Calculated properties

## Zr3TiGe4Si4 [C222]
r2SCAN results
cell volume per atom: 16.8 Å3/atom

## zircon-type scandium phosphate [I41/amd, #141]
PBE results
cell volume per atom: 10.8 Å3/atom
experimental value: volume = 10.43 Å³/atom (diffraction)

## Li2NbBiO6 [R-3]
PBE results
cell volume per atom: 11.6 Å3/atom

## GeSiO4 [P21]
SevenNet-0+D3(BJ) (machine-learned potential) results
cell volume per atom: 15.2 Å3/atom

## Ga2TeSe [P-3m1]
r2SCAN+D3(BJ) results
cell volume per atom: 27.4 Å3/atom

## hexagonal ScAuGa [P63mc, #186]
PET-OMat-S (machine-learned potential) results
cell volume per atom: 18.7 Å3/atom

## monoclinic SnPtS4 [C2/m, #12]
PET-OMat-S+D3(BJ) (machine-learned potential) results
cell volume per atom: 20.7 Å3/atom

## hexagonal ZrTi5O6 [P-6, #174]
PBE results
cell volume per atom: 11.0 Å3/atom

## orthorhombic CoCuAl2 [Pmn21, #31]
PET-OMat-S (machine-learned potential) results
cell volume per atom: 12.6 Å3/atom

## tetragonal tantalum tetratelluride (TaTe4) [P4/mcc, #124]
RPBE results
cell volume per atom: 31.7 Å3/atom
experimental value: TaTe4 (P4cc): volume = 28.89 Å³/atom (diffraction)

## monoclinic InGaAl6P6As2 [Cm, #8]
PBEsol results
cell volume per atom: 21.6 Å3/atom

## monoclinic Ga4AlP4As [Cm, #8]
PBEsol results
cell volume per atom: 20.6 Å3/atom